When NbCu3 [P4/mmm] is calculated with r²SCAN, the volume is 13.2 Å³/atom.
When CoPt8 [I4/mmm] (at 5 GPa) is calculated with GGA-PBEsol, the volume is 14.4 Å³/atom.
We ran GGA-PBEsol on CdZnSnSe4 [I-4] (-1% biaxial strain in the (001) plane) and found that its volume is 26.1 Å³/atom.
We ran PET-OMat-S (machine-learned potential) on InBiO2 [P63/mmc] (-3.6% biaxial strain in the (11-20) plane) and found that its volume is 16.8 Å³/atom.
When K6O2S [P-31m] is calculated with SG4, the volume is 30.5 Å³/atom.
When TlSeS [P21/c] is calculated with PET-MAD-S 1.6 (machine-learned potential), the volume is 29.3 Å³/atom.
When YAgSSe [R-3m] is calculated with GGA-PBEsol, the volume is 22.3 Å³/atom.
When Li6AsP [P-6m2] is calculated with r²SCAN, the volume is 15.2 Å³/atom.
When Sr4CoCuAg2N2 [I4/mmm] is calculated with r2SCAN+rVV10, the volume is 21.2 Å³/atom.
When orthorhombic SrZrO3 [Pnma] is calculated with SevenNet-0 (machine-learned potential), the volume is 14.3 Å³/atom. In the lab, SrZrO3 (Pnma) shows a volume of 13.79 Å³/atom (diffraction).
We ran optB88-vdW on WMoS2Se2 [P-6m2] and found that its volume is 19.7 Å³/atom.
We ran PET-MAD-S 1.6 (machine-learned potential) on Fr4AgBr3 [Cmmm] (remark: doubtful: it relaxed to a cell whose proportions differ from the given one's by over 8%) and found that its volume is 49.8 Å³/atom.
When Y2S2Se [Immm] is calculated with DFT-LDA, the volume is 25.9 Å³/atom.
When LiFeCl4 [I-4] is calculated with GGA-PBEsol, the volume is 27.0 Å³/atom.
We ran OFR2 on Zr2PdAu3 [P4mm] and found that its volume is 18.0 Å³/atom.
We ran GGA-PBEsol on BaRuAs [P4/nmm] (-1% biaxial strain in the (001) plane) and found that its volume is 27.4 Å³/atom.
We ran r²SCAN on InTaO4 [Cmmm] (+3% biaxial strain in the (001) plane) and found that its volume is 13.0 Å³/atom. Measurements on unstrained InTaO4 (P2/c) find a volume of 11.98 Å³/atom (diffraction).
We ran MACE-MPA-0 (machine-learned potential) on Sr2Sb2O7 [Imma] and found that its volume is 14.1 Å³/atom.
When CuAuZnGeS4 [I-4] is calculated with r2SCAN0, the volume is 19.7 Å³/atom.
We ran rev-vdW-DF2 on Zr3S4Se2 [C2/m] and found that its volume is 23.7 Å³/atom.
When WMo [Cmme] is calculated with GGA-PBEsol, the volume is 15.5 Å³/atom.
When Ga4Bi3Sb [P-43m] is calculated with PET-MAD-S 1.6 (machine-learned potential), the volume is 31.3 Å³/atom.
We ran PET-OMat-S (machine-learned potential) on MgZnS2 [Pna21] (-0.5% biaxial strain in the (001) plane) and found that its volume is 21.5 Å³/atom.
We ran r2SCAN+SOC on Ta2NbWCu2 [Cmmm] and found that its volume is 15.6 Å³/atom.